With detailed balance with unit sticking on optB88-vdW//rev-vdW-DF2, we obtain for cyclo[CH2CH2CH2CH2CH2CH2] adsorbed on Al-terminated Al3Ti(110) (remark: the same calculation in rev-vdW-DF2 missed its lab check on binding energies) a log10 k$_{des}$ (s⁻¹) at 200 °C of 10.3, a log10 k$_{des}$ (s⁻¹) at 300 °C of 11.0 and a log10 k$_{des}$ (s⁻¹) at 400 °C of 11.5.
With r2SCAN+rVV10, we obtain for 1,3-butadiene adsorbed on hydroxylated α-Al2O3(0001), with 15.3 bridging OH per nm² (coverage 0.73 × 10¹⁴ cm⁻², molecular state) an E$_{def}$(surface) of 0.02 eV, an energy cost of distorting the adsorbate from its free geometry to its adsorbed geometry of 0.00 eV, an adsorbate-surface interaction energy E$_{int}$ at the adsorbed geometry of -0.50 eV and a nonlocal dispersion component of E$_{ads}$ of -0.24 eV.
With transition-state theory with Eckart tunneling on ωB97M-V//ωB97X-D3(BJ), we obtain for the gas-phase reaction Ru(chd)(CO)2 + SiH3NHSiH3 → RuH(N(SiH3)2)(chd)(CO)2 (second reactant: a molecular model of an imide bridge; surface modeled: silicon nitride; chd: 1,3-cyclohexadiene) (remark: not checked against measurements; part of the path wasn't followed, so the barrier may be higher) a base-10 logarithm of the high-pressure-limit probability of reaction per collision at 100 °C of -14.5, a base-10 logarithm of the high-pressure-limit probability of reaction per collision at 200 °C of -13.0, a base-10 logarithm of the high-pressure-limit probability of reaction per collision at 300 °C of -11.9 and a base-10 logarithm of the high-pressure-limit probability of reaction per collision at 400 °C of -11.1.
Calculations on C$_{\mathrm{Si}}$-O$_{\mathrm{i}}$ in diamond cubic elemental silicon (charge 0, Cs symmetry, local vibrational mode: the highest of 5, an asymmetric Si-O-Si stretch) with DFT-r2SCAN yield a fractional contribution of the defect's oxygen atom to the kinetic energy of the mode of 0.80, a fraction of the mode's kinetic energy on a Si atom 1.61 Å from the defect's O atom of 0.11, a fraction of the mode's kinetic energy on a Si atom 1.63 Å from the defect's O atom of 0.09 and a displacement angle θ relative to ⟨111⟩ (defect O) of 5 °.
Calculations on monolayer puckered SnSe (free-standing) containing N_Se with DFT-HSE06 yield a stable charge state at midgap Fermi level of -1 e, a highest stable charge state of 1 e and a lower end of the range of stable charges of -1 e.
Calculations on the point defect Sc$_{\mathrm{Mg}}$ in rocksalt magnesium monoxide (net charge +1 e) with DFT-r2SCAN yield a scandium–oxygen distance for the 6 closest oxygen neighbors of 2.10 angstrom and a stretching force constant between scandium and each of its 6 nearest oxygen atoms of 4.1 eV/Å².
Calculations on the etch step *La + *OH + HBr(g) → *La-Br + H2O(g) (HBr turning OH into H2O) on hydroxylated hexagonal La2O3(0001), with 10.0 OH per nm² (1.20 nm² cell) with HSE06-D3(BJ)//r2SCAN+rVV10 (remark: not checked against measurements; a higher saddle may lie on the way; a lower path may exist; the saddle covers only a later part of the step; the saddle covers only part of the step; the saddle may be that of another motion; the surface has many forms, and lower ones may exist; the surface is metastable, as it has a lower form) yield a reverse activation barrier relative to the adsorbed products of 0.12 eV.
Calculations on monoclinic ZrO$_{2}$ (P21/c) alloyed with Y and Ta at 12.5% and 12.5% of the metal sites, respectively (zero pressure, one Zr$_{24}$Y$_{4}$Ta$_{4}$O$_{64}$ SQS) with r2SCAN+rVV10 yield an Y effective coordination number of 6.7, an average length of bonds to Y of 2.249 angstrom, a Zr effective coordination number of 6.7, an average length of bonds to Zr of 2.143 angstrom, a Ta effective coordination number of 6.5 and an average length of bonds to Ta of 2.044 angstrom.
With DFT-PBEsol, we obtain for polar orthorhombic (Pca21) HfO$_{2}$ with Ni on 6.25% of the cation sites and compensating vacancies on 3.12% of the O sites (zero pressure, one Hf$_{30}$Ni$_{2}$O$_{62}$ SQS) (remark: not checked against measurements) a VRH bulk modulus of 208 GPa and a Hill-averaged shear modulus of 97 GPa.
Calculations on Ca-Si divacancy in CaSi (Cmcm) with RPBE (remark: the same calculation in r2SCAN missed its lab check on diffusion in compounds; a lower path may exist; uses lower magnetic states in which it wasn't relaxed) yield a migration barrier along the a axis of 2.15 eV, an E$_{a}$ for diffusion ∥ a, including the formation energy, stoichiometric material at 300 °C of 4.03 eV, a migration energy along the b axis of 2.31 eV and an E$_{f}$ + E$_{m}$ for diffusion along [010], stoichiometric crystal at 300 °C of 4.19 eV.
With scalar-relativistic LDA, we obtain for an isolated pair of neutral O and Ba atoms (lowest electronic state found, classical scattering by the repulsive part of the potential, by centre-of-mass energy) (remark: not checked against measurements) a σ$_{m}$ at 100 eV of 3.05 Å², a σ$_{m}$ at 300 eV of 1.91 Å², a σ$_{m}$ at 1000 eV of 0.930 Å² and a σ$_{m}$ at 3000 eV of 0.428 Å².
With RPBE//r2SCAN+rVV10, we obtain for the reaction O-H* + SiH3(NiPr2) → O-SiH2(NiPr2)* + H2 (first ligand exchange) on amorphous SiO2 with 4.1 OH per nm² (1.45 nm² cell) (remark: not checked against measurements; one patch of a glass that a learned potential made) an adsorption energy prior to reaction (negative values indicate binding) of 0.11 eV, a final-state energy with the by-product desorbed, referenced to the isolated reactants of -0.65 eV, a final-state energy with the by-product desorbed, referenced to the isolated reactants (best site found) of -0.47 eV and a reaction energy from isolated reactants to adsorbed products (before desorption) of -0.32 eV.
With harmonic transition-state theory on RPBE//rev-vdW-DF2, we obtain for CH$_{2}$CHCH$_{2}$(ads) → CH$_{2}$CHCH(ads) + H(ads) on the Ir(111) surface a log10 k$_{fwd}$ (s⁻¹) at 200 °C of 7.5, a log10 k$_{fwd}$ (s⁻¹) at 300 °C of 8.3, a log10 k$_{fwd}$ (s⁻¹) at 400 °C of 8.9 and a log10 of the reverse rate coefficient in s⁻¹ per surface site at 300 °C, for unit coverages of the reacting species of 7.6.
With DFT-r2SCAN, we obtain for an In atom (bonded to 5 O; 2.73 Å from the defect) at interstitial H (charge +1; as a hydroxyl; nearest metals In at 2.5 Å, In at 2.6 Å, In at 2.7 Å, In at 2.7 Å and In at 2.7 Å) in amorphous In$_{2}$O$_{3}$ (remark: not checked against measurements; a learned potential made the glass; without the cell's charged background, about 0.2 eV higher per unit of positive charge; with the core hole its sign may differ) an In 1s BE shift (initial state only) vs. mean In BE of the defect-free film of 0.02 eV and an initial-state In 1s core-level shift (CLS) from the same atom's binding energy in the pristine structure of -0.17 eV.
Calculations on the reaction Ti-O + H2O → Ti-OH + H-O of one molecule with one Ti-O bond in amorphous TiSi2O6 (at one 1.8 Å bond picked as typical, with the attacked Ti bonded to 5 O, and the leaving O to 1 Si and 1 Ti at an angle of 123° to the bond, with the molecule beside it, before it reacts) with r2SCAN+rVV10 (remark: a learned potential made the glass; other bonds change too) yield a Bader charge on Ti at the site of attack of 2.31 e, a Bader charge on the leaving O atom of -1.36 e, an atoms-in-molecules (AIM) net charge of the molecule's oxygen of -1.30 e and a Bader charge q(H) of the transferred atom of 0.67 e.
Calculations on the reaction MoO2Br2(g) + 5 SiH3N(CH3)2(g) → MoSi2(s) + 5 CH3NCH2(g) + SiBr2(g) + 2 SiO(g) + 10 H2(g) with CCSD(T) with measured sublimation enthalpies and rev-vdW-DF2's formation energy of the solid yield a change in enthalpy on reaction, ΔH, at 298 K of 6.84 eV.
Calculations on a (001)-oriented ferroelectric Hf$_{0.5}$Zr$_{0.5}$O$_{2}$ film (Pca2_1) sandwiched between short-circuited TaN(001) electrodes (8 cation planes thick, ordered alloy, rock-salt TaN strained to fit the film, abrupt single-domain model, polarization counted from cubic fluorite, at the interface that the polarization points toward) with r2SCAN+rVV10 (remark: not checked against measurements; the electrode is strained by up to 6.9%) yield an areal number density of film Hf to electrode N contacts of 3.8 per nm², a minimum d(Hf–N) across the interface (film Hf, electrode N) of 2.28 angstrom, a mean separation of film Hf and electrode N atoms in contact across the interface of 2.29 angstrom, an areal number density of film Hf to electrode Ta contacts of 13.3 per nm², a minimum d(Hf–Ta) across the interface (film Hf, electrode Ta) of 3.07 angstrom and a mean separation of film Hf and electrode Ta atoms in contact across the interface of 3.40 angstrom.
With r2SCAN+rVV10, we obtain for an isolated Cu adatom on W(110) whose top layer contains Mo at a fraction of 1/4 (remark: the added element's arrangement is assumed) a nearest-neighbour distance to W at the preferred adsorption site of 2.51 angstrom, a height above the topmost atom of the clean surface at the most stable adsorption site of 1.87 angstrom, a q$_{Bader}$ at the most stable adsorption site of -0.26 e and an adatom spin moment magnitude (Hirshfeld) at the preferred adsorption site of 0.00 Bohr magnetons.
Calculations on V_O in amorphous Ga-Zn-O (Ga:Zn = 1:2 at. ratio) (E$_{F}$ − E$_{CBM}$ = 0, Δμ = 0 with respect to ½O$_{2}$) with DD-PBE0 (remark: a learned potential made the glass; not checked against measurements) yield a SD over samples of the formation energy at the ground-state site, q = +2 of 0.33 eV and a SD over samples of the formation energy at the ground-state site, q = 0 of 0.11 eV.
Calculations on In-doped zinc-blende AlN (25% of cations replaced) (zero pressure, one Al$_{36}$In$_{12}$N$_{48}$ SQS) with HSE06 on r2SCAN+rVV10 geometries (remark: not checked against measurements) yield a VBM relative to wurtzite, aligned at the anions of -0.08 eV and a conduction band minimum relative to that of the wurtzite phase, anion-aligned of -0.20 eV.
With DFT-r2SCAN, we obtain for RhSn (#198) an a of 5.154 angstrom. In experiments on it, a = 5.122 Å.
Calculations on CH$_{3}$O(ads) → HCHO(ads) + H(ads) on the Cu(111) surface with harmonic transition-state theory on r2SCAN+rVV10//rev-vdW-DF2 (remark: the same calculation in rev-vdW-DF2 missed its lab check on barriers) yield a log10 k$_{fwd}$ (s⁻¹) at 200 °C of 1.1, a log10 k$_{fwd}$ (s⁻¹) at 300 °C of 3.3, a log10 k$_{fwd}$ (s⁻¹) at 400 °C of 4.8 and a log10 of the reverse rate coefficient in s⁻¹ per surface site at 300 °C, for unit coverages of the reacting species of 10.1.
With scalar-relativistic ωB97M-V, we obtain for an isolated pair of neutral Hf and W atoms (lowest electronic state found, relative to the separate atoms) (remark: not checked against measurements) a two-body interaction energy at 0.9 Å separation of 435.6 eV and a two-body interaction energy at 1 Å separation of 256.3 eV.
Calculations on a Zn atom (bonded to 4 O; 3.67 Å from the defect) at interstitial H (charge -1; as a hydroxyl; nearest metals Ga at 2.7 Å, In at 2.8 Å, In at 2.8 Å, Zn at 2.9 Å and In at 2.9 Å) in amorphous InGaZnO4 with DFT-r2SCAN (remark: such values missed their lab check; a learned potential made the glass; it may ionize in a larger cell; metals trap two of the electrons, and in HSE06 such forms are almost never as stable as charge +1) yield a ⁶⁷Zn quadrupole coupling C_Q (eQV_zz/h) of 19.9 MHz and an EFG asymmetry parameter η of 0.81.
With DD-PBE0, we obtain for O interstitial in amorphous In-Zn-O (In:Zn = 2:1) (peroxide dumbbell when relaxed at charge 0, O–In bonds of 2.20/2.26 Å at one end and 2.18/2.26/2.31 Å at the other) (remark: a learned potential made the glass; not checked against measurements, and a related check on crystals missed; one site in one model) an E$_{CBM}$ - E(0/2−) of 0.60 eV and an E(0/2−) - E$_{VBM}$ of 1.86 eV.
With optB88-vdW//rev-vdW-DF2, we obtain for the reaction MoO(NH)Cl2* → MoOCl2* + NH* on Mo/N-terminated β-Mo2N(001) (remark: the same calculation in rev-vdW-DF2 missed its lab check) an activation energy from the adsorbed reactant of 1.35 eV.
With LAK on r2SCAN geometries, we obtain for an O atom (bonded to 1 Ga and 3 Zn; 3.03 Å from the defect) at an O vacancy (charge +2; the missing O was bonded to 1 Ga and 3 Zn; nearest metals Zn at 2.0 Å, Zn at 2.5 Å, Zn at 2.7 Å, Ga at 2.8 Å and Ga at 3.1 Å) in non-crystalline In–Ga–Zn oxide with [In]:[Ga]:[Zn] = 1:3:6 (remark: such values missed their lab check; a learned potential made the glass; includes a lasting rearrangement of the glass) a ¹⁷O quadrupolar coupling constant C_Q of 2.41 MHz.
Calculations on non-polar orthorhombic (Pbcn) HfO2 with Sc on 12.5% of the cation sites and Nb on 12.5% of the cation sites (stress-free, one quasi-random Hf24Sc4Nb4O64 cell) with DFT-PBEsol (remark: not checked against measurements) yield a shortest pseudocubic lattice parameter of 4.875 angstrom, an intermediate-length cell edge in the pseudocubic setting of 5.180 angstrom and a longest edge of the pseudocubic cell of 5.707 angstrom.
Calculations on the etch step CH3F(g) → CH3 (on 1 O) + F (on 1 Hf) (CH3F breaking its C-F bond) on bare amorphous HfO2 (1.19 nm² cell) with HSE06-D3(BJ)//r2SCAN+rVV10 (remark: not checked against measurements; one patch of a glass that a learned potential made) yield an activation barrier relative to the adsorbed state of 1.25 eV, a saddle-point energy relative to the separated reactants of 0.30 eV and an E$_{b}$,rev of 2.20 eV.
Calculations on MoO2Cl2 adsorbed on a full inhibitor layer of pyridine (bound by pyridine → C5H4N* + H*; 3.8 per nm²) on bare TiSi$_{2}$(001) in the C54 phase (1.57 nm² surface unit cell) with rev-vdW-DF2//r2SCAN+rVV10 (remark: not checked against measurements; it binds more strongly between the inhibitors; the adsorbed precursor is ionized, so this holds only at about one per cell; the slab has a lower form) yield a molecular adsorption energy (negative if bound) of -1.08 eV.
With r2SCAN+rVV10, we obtain for a lone cobalt adatom on the graphene surface (remark: functionals disagree on its spin) a d$_{TS}$(ad–C), shortest, lowest-barrier hop of 2.10 angstrom, a height h at the TS of the most favorable hop, above the top atom of the clean surface of 2.01 angstrom, a Bader charge at the saddle point of the lowest-barrier hop of 0.24 e and an adatom local spin magnetic moment, magnitude, by Hirshfeld analysis at the saddle of the minimum-barrier hop of 2.87 Bohr magnetons.
Calculations on a two-atom system of uncharged Ir and Tl in free space (lowest unrestricted SCF solution located) with scalar-relativistic r2SCAN yield a ⟨S^2⟩ at 0.45 Å separation of 1.86, a ⟨S^2⟩ at 0.5 Å separation of 0.00, a ⟨S^2⟩ at 0.6 Å separation of 0.00, a ⟨S^2⟩ at 0.7 Å separation of 0.00, a ⟨S^2⟩ at 0.8 Å separation of 0.00 and a ⟨S^2⟩ at 0.9 Å separation of 0.00.